Computed values

DFT-PBEsol gives ordered K2.5Li0.5Sb [#166] a volume of 37 A^3/atom.

DFT-r2SCAN predicts that Mg2CuNiGe2 (magnesium copper nickel germanide) [#72] has a volume of 16 A^3/atom.

TM predicts that YGaN2 (yttrium gallium nitride) [#156] has a volume of 15 A^3/atom.

DFT-r2SCAN gives Cu2HgSnSe3S [#8] a volume of 24 A^3/atom.

PET-OMAD-S (machine-learned potential) predicts that CdHg4SeTe4 [#44] has a volume of 33 A^3/atom.

rev-vdW-DF2 predicts that ordered HfS1.5Se0.5 [#164] has a volume of 23 A^3/atom.

DFT-PBEsol gives MnAl (manganese aluminum) [#141] a volume of 13 A^3/atom.

DFT-r2SCAN predicts that intermetallic WPt3Ag2 [#123] has a volume of 16 A^3/atom.

HSE06+D3 predicts that ScBiSb2Se6 [Cm] has a volume of 27 A^3/atom.

DFT-HSE06 predicts that LaTaO4 (lanthanum tantalate) [#15] has a volume of 14 A^3/atom. Experiment gives LaTaO4 (Cmc21) a volume of 13.63 Å³/atom (diffraction).

DFT-r2SCAN predicts that Ca2IrRh3 [R-3m] has a volume of 18 A^3/atom.

sX-LDA predicts that BeZnS2 [Pmn21] has a volume of 17 A^3/atom.

MACE-MPA-0 (machine-learned potential) gives ZnCd3Se8 [R-3] a volume of 25 A^3/atom.

DFT-PBEsol predicts that intermetallic Pd2Pt8Ag [#12] has a volume of 15 A^3/atom.

PET-OMAD-S (machine-learned potential) predicts that Pb6Se5Te [#164] has a volume of 29 A^3/atom.

SevenNet-0 (machine-learned potential) gives IrGaGe2 (iridium gallium germanide) [#63] a volume of 17 A^3/atom.

DFT-r2SCAN predicts that Sc4GeO8 [#12] has a volume of 12 A^3/atom.

DFT-PBEsol predicts that Pb3Sn3Te5Se [C2/m] has a volume of 31 A^3/atom.

DFT-r2SCAN gives Ag4Al3GaTe8 (silver aluminum gallium telluride) [#1] a volume of 30 A^3/atom.

MACE-MPA-0 (machine-learned potential) predicts that LiSr4Ta3O12 (lithium strontium tantalum oxide) [#229] has a volume of 13 A^3/atom.

DFT-HSE06 predicts that intermetallic Fe2Co3Ga [#12] has a volume of 12 A^3/atom.

DFT-r2SCAN predicts that intermetallic YNi2In [#194] has a volume of 18 A^3/atom.

DFT-r2SCAN gives CsRb2Mg12As9 (cesium rubidium magnesium arsenide) [#65] a volume of 26 A^3/atom.

DFT-PBEsol predicts that RhCo4 [R-3m] has a volume of 11 A^3/atom.